Q: What does MACE-MPA-0 (machine-learned potential) give for GeLuScTiO6 (space group R3, no. 146)?
A: The formation energy from the elements is -3.03 eV/atom.

Q: What does revTPSS give for a sheet of MgCd3I8 (remark: doubtful: it includes the strain energy of another functional's geometry)?
A: The formation energy from the elements is -0.82 eV/atom.

Task: estimate the r²SCAN result for the (11-20) facet of ordered Ga0.75Al0.25As (space group P3m1, no. 156) (10.0 Å film).
Answer: average nearest-neighbor distance ⟨dNN⟩ 2.431 angstrom, geometric slab thickness excluding atomic radii 8.398 angstrom and shortest interatomic contact 2.394 angstrom

Q: What does PBEsol give for a N-on-O substitution in Bi2O2Se (space group I4/mmm, no. 139) (1 in 10)?
A: The total magnetization of the cell is 1 μB and the maximum site-projected spin moment is 0.130 μB.

Q: What does LDA give for the (100) surface of In2GaP3 (space group I-4m2) (8.1 Å film) (remark: doubtful: it includes the strain energy of another functional's geometry)?
A: The E_surf is 0.82 J m⁻².

Q: What does vdW-DF-C09 give for the (10-10) facet of TaN (space group P63/mmc, no. 194) (7.5 Å film)?
A: The DOS near EF (about ±0.2 eV) is 0.466 states/eV per atom.

Task: estimate the PBE+D3(BJ) result for a neutral Se vacancy (site 2 of 3) in ordered MoS0.5Se1.5 (space group P-6m2, no. 187) (36-atom cell, from the pure elements).
Answer: formation energy 2.93 eV

Q: What does revTPSS give for Hf3Zr3C2N4 (space group Pm) (remark: doubtful: it includes the strain energy of another functional's geometry)?
A: The formation energy from the elements is -1.65 eV/atom.

Q: What does MACE-MPA-0 (machine-learned potential) give for a Nb-on-W substitution in ordered W0.5Mo0.5Si2 (space group P4/mmm, no. 123) (1 in 4)?
A: The energy of substitution is -0.40 eV.

Task: estimate the PBE result for the (11-20) surface of InAlN2 (space group P3m1) (9.9 Å film).
Answer: CBM depth below vacuum 4.03 eV

Task: estimate the PBE result for a neutral Pb vacancy (next to 6 S) in Pb2SnS2Se (space group P3m1) (under +1% of biaxial strain in the (0001) plane, 24-atom cell).
Answer: average outward displacement of the defect's nearest neighbors 0.247 angstrom and maximum host-atom displacement 0.379 angstrom

Task: estimate the PBEsol result for Nb substituting for Si (site 1 of 2) in HfZrSi2O8 (space group Cm) (1 in 6) (remark: doubtful).
Answer: maximum site-projected spin moment 0.327 μB

Task: estimate the PBE result for Zn4Hg4Se3STe4 (space group Pm, no. 6).
Answer: energy of mixing ΔE_mix (reference states: HgZnSTe and HgZnSeTe, both in space group R3m) -1.431 meV per atom

Task: estimate the r²SCAN result for GaAlN2 (space group P3m1) (remark: doubtful: it includes the strain energy of another functional's geometry).
Answer: formation energy from the elements -1.10 eV/atom

Task: estimate the PBEsol result for dhcp Co (space group P63/mmc, no. 194).
Answer: DOS near EF (about ±0.2 eV) 0.921 states/eV per atom, Fermi-surface average of vF 3.229 10⁵ m/s, spin polarization near the Fermi level -65.47 % and maximum site-projected spin moment 1.699 μB
When Co (phase not stated) is measured, the ordered moment is 1.71 μB (for Co, net of 3d and 4s parts, neutron diffraction).

Task: estimate the r²SCAN result for the (10-10) surface of PtAu (space group R-3m) (6.5 Å film).
Answer: E_vac − EF 5.56 eV

Q: What does PBE give for the (11-20) surface of VTaC2 (space group R-3m) (7.7 Å film)?
A: The E_vac − EF is 4.04 eV.

Q: What does PBEsol give for a neutral Cr vacancy in O3-type CrNaS2 (28-atom cell, from the pure elements)?
A: The formation energy is 3.40 eV.

Q: What does PBEsol give for KAgO2 (space group P21/c)?
A: The lattice parameter a is 5.921 angstrom, the cell parameter along the b axis is 3.723 angstrom, the c-axis lattice parameter is 5.551 angstrom, the volumetric mass density is 4.941 g/cc, the average nearest-neighbor distance ⟨dNN⟩ is 2.151 angstrom and the angle between the a and c axes of the conventional cell is 100.6 deg.

Task: estimate the PBEsol result for an ultrathin sheet of ordered Sn0.75Ge0.25O.
Answer: electron effective mass 0.84 m0

Q: What does LDA give for MgAg2 (space group Immm)?
A: The bulk modulus B is 99 GPa.

Task: estimate the PBEsol result for the (110) facet of L10 PtPd (5.8 Å film).
Answer: E_vac − EF 5.48 eV

Q: What does r2SCAN+rVV10 give for MoNbSe4 (space group Cm, no. 8) (remark: doubtful: it includes the strain energy of another functional's geometry)?
A: The formation energy from the elements is -0.85 eV/atom.

Task: estimate the PBE result for CdHg4Se5 (space group I-4m2).
Answer: calculated electronic band gap 0.00 eV

Task: estimate the PBEsol result for ordered ZnS0.8Se0.2 (space group Cm, no. 8).
Answer: electron effective mass 0.15 m0

Task: estimate the PBEsol result for rutile-type VF2 (under +0.5% of biaxial strain in the (001) plane).
Answer: maximum site-projected spin moment 2.688 μB

Q: What does PET-OMat-S (machine-learned potential) give for ScCuSe2 (space group I-42d, no. 122)?
A: The volume per atom is 24.6 Å^3/atom.

Task: estimate the PBEsol result for a Zn-on-Al substitution (next to 6 Al, 3 Nb and 3 Ti) in Al2Nb3TiC2 (space group P3m1, no. 156) (1 in 8).
Answer: energy of substitution 0.68 eV

Q: What does PBE give for a neutral Zr vacancy in ZrPtSi (space group Pnma) (24-atom cell, from the pure elements)?
A: The formation energy is 3.77 eV.

Q: What does PBEsol give for FeZr2 (space group I4/mcm, no. 140)?
A: The volume per atom is 18.0 Å^3/atom.
When it is measured, the volume is 19.01 Å³/atom (diffraction).

Task: estimate the SevenNet-l3i5 (machine-learned potential) result for scheelite-type TcRbO4.
Answer: volume per atom 20.2 Å^3/atom
Experimentally, it has a volume of 18.70 Å³/atom (diffraction).

Task: estimate the HSE06 result for rhombohedral WS2.
Answer: calculated electronic band gap 1.47 eV
In experiments on it, the optical gap is 2.07 eV (3R).